Simulation summary

PET-MAD-S 1.6 (machine-learned potential) gives hcp hafnium in P63/mmc, #194 a volume of 22.5 Å³/atom. Experiment gives Hf (P63/mmc) a volume of 22.35 Å³/atom (diffraction). MACE-MPA-0 (machine-learned potential) gives Hf2KLaS6 in P4/mmm, #123 a lowest optical phonon at the zone centre (negative if imaginary) of -85.69 cm⁻¹. EAM (force field) predicts that L10 FeNi in P4/mmm (remark: without LO-TO splitting) has a top optical phonon of 512 cm-1. PET-OMAD-S (machine-learned potential) predicts that SnPbGe2 in Pmm2 (-2.4% biaxial strain in the (100) plane) has an energy relative to the unstrained cell of 7.129 meV/atom and a mean in-plane stress, positive in tension of -1.671 GPa. HSE06@PBE gives SnSi3O8 in Fmm2 (on the lattice of GeSi3O8) a calculated smallest direct gap of 5.361 eV. revPBE predicts that CaCsHfNbO6 in F-43m, #216 has a mean electron mass of 0.53 m_e. PBEsol gives TiW3 in C2/m, #12 (-2% uniaxial strain parallel to [010]) a density of states within about 0.2 eV of the Fermi level of 0.657 states/eV per atom, an energy relative to the unstrained cell of 5.526 meV/atom and a uniaxial stress, positive in tension of -5.772 GPa. PET-OMat-S (machine-learned potential) predicts that GePd2Si3V2 in Pm, #6 has a volume of 14.9 Å³/atom. PBE predicts that AsS9Sb2Tl9 in P3m1, #156 (+3% biaxial strain in (11-20), no Poisson relaxation) (remark: doubtful) has a hole mass (harmonic mean over directions) of 1.459 m_e. PBEsol predicts that InRu in Pm-3m, #221 has a volume of 16.2 Å³/atom. r2SCAN predicts that zinc silicon nitride in Ima2, #46 has a volume of 11.8 Å³/atom. r2SCAN predicts that delta2-molybdenum mononitride ((0001) biaxial strain, ε = +3%) has a density of states within about 0.2 eV of the Fermi level of 0.483 states/eV per atom and a mean Fermi velocity of 6.666 10⁵ m/s. PBEsol+D3(BJ) predicts that AuCu3Sn4 in P-3m1 (+3.6% shear strain between [11-20] and [1-100]) has a density of states within about 0.2 eV of the Fermi level of 0.356 states/eV per atom. PBE predicts that TaNb3O8 in Cmmm (remark: doubtful: it includes the strain energy of another functional's geometry) has an energy of formation of -2.56 eV/atom. MACE-MPA-0 (machine-learned potential) gives CGePbSn in P3m1, #156 a shear modulus (Hill average) of 12.97 GPa, a Young's modulus (Hill average) of 36.36 GPa, an elastic constant C11 of 96.01 GPa, an elastic constant C12 of 54.35 GPa, an elastic constant C13 of 44.48 GPa and an elastic constant C33 of 79.48 GPa. PBEsol gives GaAl4As5 in R3m a lattice constant a of 4.016 Å, a lattice constant c of 49.15 Å, a density of 4.008 g/cm³, a mean distance to the nearest neighbour of 2.458 Å, a shortest distance from As to its first shell of neighbours of 2.454 Å and a longest distance from As to its first shell of neighbours of 2.462 Å.